First-principles data

## Ni2Zr3Si3 in Cmcm, no. 63
r²SCAN results
color coordinate L*: 75
CIELAB a*: 0.00
CIELAB yellow-blue coordinate b*: 3
CIE 1976 a,b chroma: 3

## MgScY2 in Imm2, no. 44
r²SCAN results
average Bader volume of Y: 25.0 Å3
average Bader volume of Sc: 27.5 Å3
average Bader volume of Mg: 32.5 Å3

## PuRb6O6 in R-3, no. 148
HSE06 results
computed min. direct gap: 2.72 eV

## Rh6Ga5Al in Immm
r²SCAN results
λ at the reflectance dip: 620 nm
reflectivity at the dip: 41 %

## Sr2MgPt4In3 in P-4m2
r²SCAN results
product of resistivity and electron mean free path along the least favourable axis: 24.4 ×10⁻¹⁶ Ω m²

## Ga2CsP5O16 in Pc, no. 7
r²SCAN results
volume: 13.6 Å^3/atom
measured: volume = 13.57 Å³/atom (diffraction)

## V2NbSrO8 in P-3m1, no. 164
r²SCAN+U results
elastic constant C11: 141 GPa
elastic constant C12: 83.4 GPa
elastic constant C13: 39.1 GPa
elastic constant C33: 109 GPa
elastic constant C44: 28.3 GPa
elastic constant C14: 11.8 GPa

## TiO7I2 in Cmc21, no. 36
r²SCAN + spin-orbit coupling results
r2SCAN band gap with spin-orbit coupling: 2.78 eV

## PdSc2Ge3 in Cm, no. 8
r²SCAN results
unscreened Drude ħω_p: 3.53 eV
minimum principal-axis bare plasma energy ħω_p,min: 3.29 eV
position of the lowest plasmon resonance: 16.16 eV
solar absorptance α_s (opaque): 41 %
visible light transmittance of a 10 nm film: 20 %
width of the energy range where the principal components of Re ε differ in sign: 0.00 eV

## ordered GaAs0.75P0.25 in P-43m, no. 215
GW (G0W0@r²SCAN) results
computed energy gap: 1.79 eV
measured: GaAs0.75P0.25 (alloy, F-43m): band gap = 1.72 eV (film, photoluminescence)

## InNbRu2 in P4/mmm, no. 123
r²SCAN results
ε″ (interband, 3 eV): 24
ε″ (interband, 5 eV): 14

## In3Au3Ca in Pmmn, no. 59
r²SCAN results
electronic density of states at the Fermi level N(E_F): 0.32 per eV per atom

## AgPS2 in C2/c
r²SCAN results
energy separation between the two highest valence bands: 0.13 eV

## Sn2Rh5Ge in Pbam, no. 55
r²SCAN results
unscreened Drude ħω_p: 2.41 eV
minimum principal-axis bare plasma energy ħω_p,min: 2.08 eV
position of the lowest plasmon resonance: 20.28 eV
plasmonic quality factor −ε_1/ε_2 at 633 nm: 0.14
solar absorptance α_s (opaque): 42 %
visible light transmittance of a 10 nm film: 21 %

## stannite Cu2ZnSiTe4 in I-42m
r²SCAN+rVV10 shifted to the HSE06 gap results
ordinary refractive index at 589 nm: 3.36
refractive index n_c at 589 nm: 3.87

## SrGeSe3 in C2/m, no. 12
HSE06 results
computed min. direct gap: 2.16 eV
computed E_gap with SO coupling: 1.97 eV